Computed values

Task: estimate the DFT (LDA) result for WMo$_{3}$N$_{4}$ (Imm2) (uniaxial strain ε = -1.2% along [001]).
Answer: V/N 9.8 Å³/atom

Measurements on unstrained LaN (Fm-3m) find a volume of 18.50 Å³/atom (diffraction).
Q: What does PBE+D3(BJ) give for rock salt LaN (Fm$\bar{3}$m) ((001)-plane biaxial strain: +2%)?
A: The V/N is 19.0 Å³/atom.

Task: estimate the MACE-MPA-0 (machine-learned potential) result for CoPd$_{3}$Ni$_{2}$ (Amm2) ((001)-plane biaxial strain: +1%).
Answer: V/N 13.6 Å³/atom

When GdCo3B2 (P6/mmm) is measured, the volume is 11.15 Å³/atom (diffraction).
Task: estimate the SevenNet-l3i5 (machine-learned potential) result for GdCo$_{3}$B$_{2}$ (P6/mmm).
Answer: V/N 11.0 Å³/atom

Q: What does DFT (LDA) give for ScAlN$_{2}$ (C2/m) ((010)-plane biaxial strain: -1.6%)?
A: The V/N is 9.4 Å³/atom.

Q: What does DFT-PBEsol give for NaAuCl$_{2}$ (Amm2)?
A: The V/N is 21.6 Å³/atom.

Q: What does rev-vdW-DF2 give for TaSi$_{2}$C$_{3}$ (P3m1)?
A: The V/N is 11.2 Å³/atom.

Q: What does Stillinger-Weber (force field) give for Cd$_{2}$ZnSe$_{3}$ (P3m1) ((11$\bar{2}$0)-plane biaxial strain: -1.5%)?
A: The V/N is 25.4 Å³/atom.

Task: estimate the DFT-PBE result for HfCrN$_{2}$ (P$\bar{6}$m2).
Answer: V/N 10.1 Å³/atom

Q: What does PBE+D3(BJ) give for Nb$_{2}$WMoSe$_{8}$ (Pmm2)?
A: The V/N is 20.4 Å³/atom.

Q: What does DFT-r2SCAN give for Ni2ZnC (Fm-3m)?
A: The V/N is 9.9 Å³/atom.

Q: What does DFT (LDA) give for AlBNAs (R3m)?
A: The V/N is 12.0 Å³/atom.

Q: What does PBE+D3(BJ) give for SnSSe (R3m)?
A: The V/N is 22.6 Å³/atom.

Task: estimate the PBE+D3(BJ) result for VSnS$_{3}$Se (P3m1).
Answer: V/N 20.7 Å³/atom

Task: estimate the PET-OMat-S+D3(BJ) (machine-learned potential) result for CuIn$_{5}$S$_{4}$Se$_{4}$ (Cmm2) (uniaxial strain ε = -3% along [010]).
Answer: V/N 25.4 Å³/atom

Task: estimate the MS2 result for Fe3AlB (Pm-3m) (remark: doubtful).
Answer: V/N 10.8 Å³/atom